DFT results

| Compound | Symmetry | System | Method | Result | experimental value |
|---|---|---|---|---|---|
| In3AlAs2Sb2 | Pmm2 | - | HSE06 | calculated largest energy gap near the Fermi level 0.495 eV; calculated energy separation between the highest filled and lowest empty states 0.495 eV | - |
| Bi4Si3O12 | I-43d | Hf substituting for Bi, 1 in 8 | HSE06 | calculated largest energy gap near the Fermi level 3.633 eV; calculated energy separation between the highest filled and lowest empty states 0.000 eV; total spin moment per cell 1 Bohr magnetons; maximum local spin moment 0.060 Bohr magnetons | undoped Bi4Si3O12 (I-43d): optical gap = 4.35 eV (single crystal, transmission cut-off wavelength) |
| B1 SrO | - | Hf_Sr, on 1 of 16 sublattice sites | vdW-DF-cx | calculated largest energy gap near the Fermi level 3.037 eV; calculated energy separation between the highest filled and lowest empty states 0.000 eV | undoped SrO (Fm-3m): band gap = 5.77 eV |
| SbSeCl | - | I_Cl in a sheet, on 1 of 12 sublattice sites | HISS+SOC | calculated largest energy gap near the Fermi level 1.945 eV; calculated energy separation between the highest filled and lowest empty states 1.945 eV | - |
| Al4In4P7As | Pm | Ge_In (site 3 of 4), on 1 of 8 sublattice sites | HSE06 | calculated largest energy gap near the Fermi level 0.977 eV; calculated energy separation between the highest filled and lowest empty states 0.000 eV | - |
| AlIn2As2Sb | I-4m2 | - | HSE06 | calculated largest energy gap near the Fermi level 0.713 eV; calculated energy separation between the highest filled and lowest empty states 0.713 eV | - |
| Al3P2As | P-4m2 | - | PBEsol | calculated largest energy gap near the Fermi level 1.299 eV; calculated energy separation between the highest filled and lowest empty states 1.299 eV | - |
| SnMg2SiP4 | I-4 | - | evGW0@PBEsol | calculated largest energy gap near the Fermi level 2.094 eV; calculated energy separation between the highest filled and lowest empty states 2.094 eV | - |